Simulation summary

When rhombohedral CaCl₂ (calcium chloride) (R-3m) is calculated with DFT-LDA (remark: doubtful: it relaxed to a cell whose proportions differ from the given one's by over 8%), the volume is 24.8 Å³/atom. In experiments on CaCl2 (Pnnm), the volume is 28.09 Å³/atom (diffraction).
We ran rev-vdW-DF2 on WNiAl3 (I4mm) (at 10 GPa) and found that its volume is 13.3 Å³/atom.
When monoclinic Sc₂InGaSiO₈ (Cm) is calculated with r²SCAN (remark: doubtful: it includes the strain energy of another functional's geometry), the formation energy is -2.71 eV/atom.
We ran HSE on orthorhombic PbTiO₃ (PTO) (Amm2) and found that its calculated smallest direct gap is 3.470 eV.
When cubic LaAs (lanthanum arsenide) (Fm-3m) (lattice fixed to that of LaSb) is calculated with PBE+D4, the shear modulus (Hill average) is 30.90 GPa, the Young's modulus (Hill average) is 70.91 GPa, the elastic constant C11 is 74.92 GPa, the elastic constant C12 is 12.80 GPa and the elastic constant C44 is 30.80 GPa.
When RuCo2Ni2Si10 (R3m) is calculated with PET-OMat-S (machine-learned potential), the shear modulus (Hill average) is 45.74 GPa, the Young's modulus (Hill average) is 124.5 GPa, the elastic constant C11 is 207.6 GPa, the elastic constant C12 is 116.5 GPa, the elastic constant C13 is 118.5 GPa and the elastic constant C33 is 226.2 GPa.
We ran GW (G0W0 from PBE) on tetragonal Ga₂Al₂PAs₃ (P-4m2) (+0.5% biaxial strain parallel to (001)) and found that its calculated band gap is 1.75 eV.
When tetragonal W₃MoO₁₂ (I4mm) is calculated with RPBE (remark: doubtful: the gap is so narrow that the bands may be inverted), the mean electron effective mass is 0.24 m_e.
When trigonal CdZnS₂ (P3m1) is calculated with DFT-LDA, the lowest optical phonon at the zone centre (negative if imaginary) is 52.35 cm⁻¹.
When orthorhombic Y₂Re₄SnGeC₂ (Amm2) is calculated with GGA-PBEsol, the density of states within about 0.2 eV of the Fermi level is 0.646 states/eV per atom.
We ran GGA-PBE on tetragonal MnAl₂Te₄ (I-42m) and found that its net magnetic moment is 0.00 μB/atom.
When trigonal Pb₂Sb₂O₅ (P-3m1) is calculated with r2SCAN+rVV10, the volume is 16.3 Å³/atom.
When hexagonal NbTiAlC (P-6m2) is calculated with PET-OMAD-S (machine-learned potential), the volume is 13.9 Å³/atom.
We ran PET-OMat-S+D3(BJ) (machine-learned potential) on Cs3Bi7Se12 (Cm) (-1% uniaxial strain along [100]) and found that its energy relative to the unstrained cell is 0.336 meV/atom and its uniaxial stress, positive in tension is -0.328 GPa.
We ran GGA-PBEsol on Ta (Im-3m) and found that its elastic constant C44 is 77.15 GPa, its Drude plasma energy (mean over directions) is 9.073 eV, its resistivity times mean free path, ρλ (mean over directions) is 4.137 10⁻¹⁶ Ω m², its Poisson's ratio (Hill average) is 0.349, its longitudinal speed of sound in a polycrystal is 4.225 km/s and its transverse speed of sound in a polycrystal is 2.036 km/s. Experimentally, it has a C44 of 81.8 GPa (bcc, single crystal, 300 K, adiabatic), a plasma energy of 6.2 eV, a Poisson's ratio of 0.342 (bcc, 298 K), a longitudinal speed of sound of 4159 m/s (293 K) and a transverse speed of sound of 2.09 km/s (polycrystal).
When rutile-type ZrO2 (P42/mnm) is calculated with GW (G0W0 from PBE), the calculated band gap is 5.16 eV. Measurements on ZrO2 (phase not stated) find a band gap of 5.7 eV (approximate).